First-principles data

r²SCAN gives Mn2TaN4 (space group Fd-3m) a maximum atomic magnetic moment μ_max of 3.10 μ_B, a saturation magnetization of 0.63 T, an absolute spin polarisation at the Fermi level of 87 % and an energy of the lowest non-ferromagnetic order relative to the ferromagnetic state of -7 meV per magnetic atom.

HSEsol gives Cs2AgCuBr6 (space group C2/m) a maximum atomic magnetic moment μ_max of 0.55 μ_B and a saturation magnetization of 0.00 T.

r²SCAN predicts that bracewellite (chromium oxyhydroxide) has a maximum atomic magnetic moment μ_max of 2.37 μ_B, a saturation magnetization of 0.00 T and an energy of the lowest non-ferromagnetic order relative to the ferromagnetic state of -7 meV per magnetic atom.

r²SCAN gives EuB4O7 (space group Pmn21) (remark: the magnetic order is undecided) a maximum atomic magnetic moment μ_max of 6.79 μ_B, a saturation magnetization of 0.81 T and an energy of the lowest non-ferromagnetic order relative to the ferromagnetic state of 0.0 meV per magnetic atom.

GGA-PBE predicts that NaCoMn2O6 (space group Cm) has a maximum atomic magnetic moment μ_max of 2.44 μ_B, a saturation magnetization of 0.43 T, an absolute spin polarisation at the Fermi level of 100 % and an energy of the lowest non-ferromagnetic order relative to the ferromagnetic state of -86.3 meV per magnetic atom.

r²SCAN gives trirutile iron(II) tantalate a maximum atomic magnetic moment μ_max of 3.46 μ_B, a saturation magnetization of 0.00 T and an energy of the lowest non-ferromagnetic order relative to the ferromagnetic state of -3 meV per magnetic atom. In the lab, FeTa2O6 (P42/mnm) shows an ordered moment of 4.08 μB (for Fe).

r2SCAN+U gives Lu2MnCrO7 (space group Imma) a maximum atomic magnetic moment μ_max of 2.72 μ_B, a saturation magnetization of 0.49 T and an energy of the lowest non-ferromagnetic order relative to the ferromagnetic state of 11 meV per magnetic atom.

r²SCAN gives K2OsAs2 (space group Ibam) a maximum atomic magnetic moment μ_max of 0.28 μ_B, a saturation magnetization of 0.00 T, an absolute spin polarisation at the Fermi level of 0.0 % and an energy of the lowest non-ferromagnetic order relative to the ferromagnetic state of -6.4 meV per magnetic atom.

r2SCAN+U gives NiMo2O6 (space group Pbcn) a maximum atomic magnetic moment μ_max of 1.68 μ_B, a saturation magnetization of 0.00 T and an energy of the lowest non-ferromagnetic order relative to the ferromagnetic state of -13 meV per magnetic atom.

r2SCAN+U gives Li3Cr2O5 (space group P1) a maximum atomic magnetic moment μ_max of 2.36 μ_B, a saturation magnetization of 0.00 T and an energy of the lowest non-ferromagnetic order relative to the ferromagnetic state of -6 meV per magnetic atom.

GGA-PBEsol predicts that VCrAs2 (space group Pmn21) has a maximum atomic magnetic moment μ_max of 0.82 μ_B, a saturation magnetization of 0.00 T, an absolute spin polarisation at the Fermi level of 0.0 % and an energy of the lowest non-ferromagnetic order relative to the ferromagnetic state of -8 meV per magnetic atom.

r2SCAN+rVV10 predicts that CdVO3 (space group Pnma) (remark: the magnetic order is undecided) has a maximum atomic magnetic moment μ_max of 0.71 μ_B, a saturation magnetization of 0.18 T and an energy of the lowest non-ferromagnetic order relative to the ferromagnetic state of 1 meV per magnetic atom. Measurements on it find a net moment of 0.2 μB/atom (roughly, at 2 K, by SQUID magnetometry, on a polycrystal).

r²SCAN gives CuMnSeI (space group I212121) a maximum atomic magnetic moment μ_max of 4.21 μ_B, a saturation magnetization of 0.00 T and an energy of the lowest non-ferromagnetic order relative to the ferromagnetic state of -72 meV per magnetic atom.

PBE+U gives chromium(II) oxide (space group P42/mmc) a maximum atomic magnetic moment μ_max of 2.93 μ_B, a saturation magnetization of 0.00 T and an energy of the lowest non-ferromagnetic order relative to the ferromagnetic state of -203 meV per magnetic atom.

r²SCAN predicts that Mn2Co2Zn (space group R-3m) has a maximum atomic magnetic moment μ_max of 3.53 μ_B, a saturation magnetization of 1.90 T, an absolute spin polarisation at the Fermi level of 26 % and an energy of the lowest non-ferromagnetic order relative to the ferromagnetic state of 10.5 meV per magnetic atom.

r2SCAN+U predicts that Lu2NiTiO6 (space group R3) has a maximum atomic magnetic moment μ_max of 1.69 μ_B, a saturation magnetization of 0.00 T and an energy of the lowest non-ferromagnetic order relative to the ferromagnetic state of -1 meV per magnetic atom.

r2SCAN+rVV10 predicts that NaNi2TeO6 (space group P1) has a maximum atomic magnetic moment μ_max of 1.61 μ_B, a saturation magnetization of 0.00 T and an energy of the lowest non-ferromagnetic order relative to the ferromagnetic state of -7 meV per magnetic atom.

r²SCAN gives Na5AgPdF8 (space group Immm) a maximum atomic magnetic moment μ_max of 1.36 μ_B, a saturation magnetization of 0.00 T and an energy of the lowest non-ferromagnetic order relative to the ferromagnetic state of -21 meV per magnetic atom.

r²SCAN gives RbTiMo2O8 (space group P-3m1) (remark: the magnetic order is undecided) a maximum atomic magnetic moment μ_max of 0.43 μ_B, a saturation magnetization of 0.06 T and an energy of the lowest non-ferromagnetic order relative to the ferromagnetic state of 0.0 meV per magnetic atom.

r2SCAN+rVV10 predicts that KTi3Cl6 (space group P-31m) has a maximum atomic magnetic moment μ_max of 1.52 μ_B and a saturation magnetization of 0.00 T.

r2SCAN+U predicts that LiFeBO3 (space group P63/m) has a maximum atomic magnetic moment μ_max of 3.33 μ_B, a saturation magnetization of 0.00 T and an energy of the lowest non-ferromagnetic order relative to the ferromagnetic state of -4 meV per magnetic atom.

r²SCAN predicts that UCu2Ge2 (space group I4/mmm) has a maximum atomic magnetic moment μ_max of 2.51 μ_B, a saturation magnetization of 0.00 T, an absolute spin polarisation at the Fermi level of 0.0 % and an energy of the lowest non-ferromagnetic order relative to the ferromagnetic state of -10 meV per magnetic atom. In the lab, UCu2Ge2 (I4/mmm) shows an ordered moment of 1.6 μB (ThCr2Si2 type, for U) and a saturation moment per atom of 0.176 μB.

r2SCAN+rVV10 predicts that Mn2Cu2BeP2 (space group Cmcm) has a maximum atomic magnetic moment μ_max of 3.55 μ_B, a saturation magnetization of 0.00 T, an absolute spin polarisation at the Fermi level of 0.0 % and an energy of the lowest non-ferromagnetic order relative to the ferromagnetic state of -138 meV per magnetic atom.

r²SCAN predicts that Rb3In2CrO6 (space group R-3m) (remark: the magnetic order is undecided) has a maximum atomic magnetic moment μ_max of 2.58 μ_B, a saturation magnetization of 0.20 T and an energy of the lowest non-ferromagnetic order relative to the ferromagnetic state of 0.0 meV per magnetic atom.

r²SCAN predicts that UNiC2 (space group Amm2) has a maximum atomic magnetic moment μ_max of 1.99 μ_B, a saturation magnetization of 0.00 T, an absolute spin polarisation at the Fermi level of 0.0 % and an energy of the lowest non-ferromagnetic order relative to the ferromagnetic state of -47 meV per magnetic atom.

HSE predicts that Li2MnTeSe (space group I212121) has a maximum atomic magnetic moment μ_max of 4.40 μ_B, a saturation magnetization of 0.00 T and an energy of the lowest non-ferromagnetic order relative to the ferromagnetic state of -48 meV per magnetic atom.

r²SCAN predicts that Ag2ScVS4 (space group Pmma) has a maximum atomic magnetic moment μ_max of 1.71 μ_B, a saturation magnetization of 0.00 T and an energy of the lowest non-ferromagnetic order relative to the ferromagnetic state of -4 meV per magnetic atom.

r²SCAN predicts that Sr4Ni2Mn2O11 (space group R-3m) has a maximum atomic magnetic moment μ_max of 1.60 μ_B, a saturation magnetization of 0.00 T and an energy of the lowest non-ferromagnetic order relative to the ferromagnetic state of -105 meV per magnetic atom.

r2SCAN+U+rVV10 gives Co5O6 (space group C2/m) (remark: the magnetic order is undecided) a maximum atomic magnetic moment μ_max of 2.57 μ_B, a saturation magnetization of 0.76 T, an absolute spin polarisation at the Fermi level of 100 % and an energy of the lowest non-ferromagnetic order relative to the ferromagnetic state of -18 meV per magnetic atom.

r2SCAN+U gives Li2MnVF6 (space group R3) a maximum atomic magnetic moment μ_max of 4.26 μ_B, a saturation magnetization of 0.00 T and an energy of the lowest non-ferromagnetic order relative to the ferromagnetic state of -47 meV per magnetic atom.

HSE predicts that Fe3Cr7O16 (space group P1) has a maximum atomic magnetic moment μ_max of 3.93 μ_B and a saturation magnetization of 0.64 T.

r2SCAN+U predicts that Ba2NiCrO6 (space group Fm-3m) has a maximum atomic magnetic moment μ_max of 1.70 μ_B, a saturation magnetization of 0.00 T and an energy of the lowest non-ferromagnetic order relative to the ferromagnetic state of -24 meV per magnetic atom.